| compound | symmetry | system | method | result | experiment |
|---|---|---|---|---|---|
| Rb2InGe4As7 | No. 11 | temperature: 300 | r2SCAN+rVV10 | lattice contribution to the thermal conductivity at 300 K, maximized over direction (Boltzmann equation, r2SCAN functional) 4.49 W/mK; isotope-pure κph at T = 300 K, averaged over directions (BTE, r2SCAN) 2.00 W/mK; Γ_4ph/Γ_total of heat-carrying phonons at 300 K (r2SCAN, BTE) 10.0 %; Λ at κ_cum/κL = 0.5 (r2SCAN phonon BTE, 300 K) 13.7 nm; lattice thermal conductivity κa at 300 K from r2SCAN BTE calculations 0.96 W/mK; κL along b at 300 K (r2SCAN, phonon BTE) 4.49 W/mK | - |
| La3GaSe6 | No. 36 | - | DFT (r2SCAN) | D_calc 5.37 g/cm^3; energy above the convex hull of competing phases 2 meV/atom; cohesive energy Ec 4.92 eV atom⁻¹ | - |
| RhTi3S6 | No. 148 | (0001)-oriented surface | DFT (r2SCAN) | surface energy 0.6 J/m² | - |
| CdZn4Te5 | P3m1 | - | r2SCAN+rVV10 | D_calc 5.73 g/cm^3; energy above the convex hull of competing phases 18 meV/atom; cohesive energy Ec 2.57 eV atom⁻¹ | - |
| Li2CuAs | No. 194 | - | DFT (r2SCAN) | calculated bandgap energy 0.0 eV | - |
| NiO | No. 225 | temperature: 300 | hybrid DFT (HSE06) | 4-phonon scattering normalised by total scattering for heat-transporting modes at 300 K (phonon Boltzmann equation, HSE06 hybrid DFT) 10.0 %; thermal-conductivity-weighted median phonon mean free path at 300 K from HSE06 BTE calculations 165.3 nm | - |
| Ti3Cu4Ga4 | No. 71 | - | DFT (r2SCAN) | D_calc 7.21 g/cm^3; energy above the convex hull of competing phases 23 meV/atom; cohesive energy Ec 4.06 eV atom⁻¹; DOS at the Fermi level 0.45 per eV per atom | - |
| PrAuTe2 | No. 57 | (110)-oriented surface | r2SCAN+rVV10 | surface energy 0.6 J/m² | - |
| SrInAs | P4/nmm | - | r2SCAN+rVV10 | cell volume per atom 30 Å^3/atom | - |
| NiV2Se4 | No. 12 | - | r2SCAN+rVV10 | net spin moment 0.0 μ_B/atom | - |
| delafossite CuFeO2 | No. 166 | - | hybrid DFT (HSE06) | cell volume per atom 11 Å^3/atom | volume 11.41 Å³/atom (diffraction) |
| BeGa2Te4 | No. 82 | - | r2SCANh | formation enthalpy -0.5 eV atom⁻¹ | - |